crystal, symmetry, system, theory, remark, result, observed
ordered Ge0.5Si0.5O2, C222_1, -, SevenNet-l3i5 (machine-learned potential), -, volume 15.4 Å³ per atom, -
ordered W0.25Mo0.75S2, Pmm2, "bismuth incorporated on the molybdenum sublattice (Bi(Mo)) (site 2 of 3), 1 of 6 replaced", optB88-vdW, -, substitution energy 6.36 eV, -
niobium monosulfide (NbS), P-3m1, "neutral sulfur vacancy (V(S)), 36 atoms per supercell", DFT (PBEsol), -, density of states within about 0.4 eV of the Fermi level 0.603 states/eV per atom, -
HfSTe, P6_3mc, "free-standing 2D crystal, 4-layer", PBE+D3(BJ), -, theoretical band gap 0.00 eV, -
ZnAs, Pbca, -, HSE06@PBE, -, theoretical band gap 0.91 eV, band gap 0.9 eV (diffuse reflectance)
Sn4Cu3Au, P-3m1, -, DFT (PBEsol), -, energy of formation -0.11 eV per atom, -
ordered In2S2.5Se0.5 (100), C2, t_film = 14.6 Å, DFT (PBE), -, electron affinity 5.44 eV, -
hexagonal lutetia, -, "lead incorporated on the lutetium sublattice (Pb(Lu)), -1.5% (0001) epitaxial strain, dopant fraction 1/12", DFT (PBE), doubtful: it includes the strain energy of another functional's geometry, substitution energy 7.46 eV, -
LiRh2Si2, P4/mbm, "neutral Rh vacancy, 30-atom cell", DFT (PBEsol), -, density of states within about 0.4 eV of the Fermi level 0.275 states/eV per atom, -
ordered MgSi0.5Ge0.5O3, Cm, -, DFT-LDA, -, energy of formation -2.77 eV per atom, -
MoTiN2, P-6m2, -, DFT (PBEsol), without LO-TO splitting, top optical phonon 626 cm⁻¹, -
arsenic triiodide (AsI3), R-3, -, PET-OMAD-S+D3(BJ) (machine-learned potential), -, shear modulus (Hill average) 13.07 GPa; Young's modulus (Hill average) 32.56 GPa; elastic constant C11 45.77 GPa; elastic constant C12 11.15 GPa; elastic constant C13 11.38 GPa; elastic constant C33 34.20 GPa, -
SrAg4AsSb, R3m, -, DFT-LDA, -, density of states within about 0.4 eV of the Fermi level 0.147 states/eV per atom, -
corundum-type rhodium(III) oxide (0001), -, t_film = 7.0 Å, HSE06 hybrid DFT, -, electron affinity 4.23 eV, -
cinnabar (mercury sulfide), -, "arsenic incorporated on the sulfur sublattice (As(S)), 1 of 12 replaced", SCAN, -, net spin moment of the cell 1 μB; largest spin moment on one atom 0.318 μB, -
high-temperature clinoenstatite (MgSiO3), C2/c, "(001) surface, 7.4 Å film", DFT (PBE), -, mean distance to the nearest neighbour 1.696 Å; distance between the film's outermost nuclei 6.169 Å; shortest distance between two atoms 1.543 Å, -
NiTiSi2 (100), Pmn2_1, t_film = 5.7 Å, DFT-LDA, -, work function 4.61 eV, -
Au3Ag, P-3m1, -, DFT-LDA, -, density 17.66 g/cm³; mean distance to the nearest neighbour 2.840 Å; lattice constant a 2.840 Å; lattice constant c 9.405 Å; mean distance from Au to its 12 nearest neighbours 2.858 Å; mean distance from Ag to its 12 nearest neighbours 2.840 Å, -
anti-CdI2-type tantalum hemicarbide, -, "neutral tantalum interstitial (Ta(i)), 27 atoms per supercell", DFT (PBEsol), -, largest shift of a host atom 0.273 Å, -
TaNb3S4Se4, P3m1, -, PBE+D3(BJ), -, lattice constant a 3.363 Å; lattice constant c 23.96 Å, -
zinc oxide (ZnO), -, "(10-10)-oriented film, approximately 8 Å thick, with Te on the outermost O sites", DFT (PBEsol), -, work function 3.55 eV, -
O3-type sodium chromium disulfide, -, "nickel incorporated on the chromium sublattice (Ni(Cr)), 1 of 7 replaced", DFT-LDA, -, net spin moment of the cell 17 μB; largest spin moment on one atom 3.162 μB, -
HfLi2N2 (10-11), P-3m1, t_film = 7.5 Å, PBE0@PBE, -, electron affinity 1.70 eV, -
Ga3Ir (100), P4_2/mnm, t_film = 16.2 Å, RPBE, doubtful: it includes the strain energy of another functional's geometry, surface energy 1.19 J/m², -
MgCdZn2SeS3, Cm, -, PBE0, doubtful: it includes the strain energy of another functional's geometry, energy of mixing from MgCdZn2Se4 and MgCdZn2S4 in the Cm structure 7.939 meV/atom, -
zinc-blende tantalum carbide (110), -, t_film = 13.6 Å, DFT-LDA, doubtful: it includes the strain energy of another functional's geometry, surface energy 2.54 J/m², TaC (phase not stated): mean surface energy 1.29 J/m² (1373 K)
ferric sulfide (Fe2S3), R-3c, "neutral interstitial hydrogen atom (H(i)), 30-atom simulation cell, Fe-rich chemical potentials", DFT (PBE), -, defect formation energy 0.71 eV, -
PtPd3Ni2Si3, Amm2, "neutral Pd vacancy (site 2 of 2), 36-atom cell", DFT (PBEsol), -, mean outward shift of the defect site's first shell of neighbours -0.017 Å; largest shift of a host atom 0.215 Å, -
Al3Co (110), P4/mmm, t_film = 9.7 Å, DFT-LDA, -, work function 4.68 eV, -
nickel (Ni), -, "(001) face, t_film = 15.8 Å", DFT (PBE), -, surface energy 2.26 J/m², "Ni (Fm-3m): mean surface energy 2.385 J/m² (high temperature, printed temperature unit doubtful)"
ordered Sn0.5Si0.5O2, Pmn2_1, -, SevenNet-0 (machine-learned potential), -, volume 10.2 Å³ per atom, -
rhombohedral Bi, R-3m, "Sn substituting for Bi, 12.5% Sn", DFT (PBE), -, density of states within about 0.4 eV of the Fermi level 0.400 states/eV per atom, -